Simulation summary

C₁₈H₁₄O₂S₂ (P1̄, triclinic), 4 GPa / SCC-DFTB+LJ (tight binding) (remark: doubtful) / hole mass (harmonic mean over directions): 2.637 m_e
Gd₄PSnTe₂ (Imma, orthorhombic), ordering with C2/m symmetry, 46% of pairs unlike / HSE / calculated band gap: 0.00 eV
Hf₂S₇SeZr₂ (P3m1, trigonal), uniaxial strain ε = +2% along [0001] / HSE06+D3 / mean transverse strain: -0.037 %
AsLu₄PSb₂ (P2/m, monoclinic) / r²SCAN / volume: 24.9 Å³/atom
C₂Cr₃ (P4/mbm, tetragonal), ε_biax = +1.5% in the (110) plane / r²SCAN / density of states within about 0.2 eV of the Fermi level: 0.906 states/eV per atom / energy relative to the unstrained cell: 6.459 meV/atom / mean in-plane stress, positive in tension: 8.111 GPa
Co₆Ge₂Sc₃U (P3m1, trigonal), (0001) biaxial strain, ε∥ = +3%, ε⊥ = 0 / SCAN+rVV10 / density of states within about 0.4 eV of the Fermi level: 0.957 states/eV per atom
AlGaO₃ (C2/c, monoclinic), ε_biax = -0.8% in the (001) plane / LAK / calculated band gap: 4.07 eV [experiment: AlGaO3 (alloy, R-3c): band gap = 6.45 eV (film, XPS energy-loss onset)]
Ni₃PtS₆ (R3̄, rhombohedral), ordering with R3̄ symmetry, 12% of pairs unlike / PET-OMat-S (machine-learned potential) / volume: 15.7 Å³/atom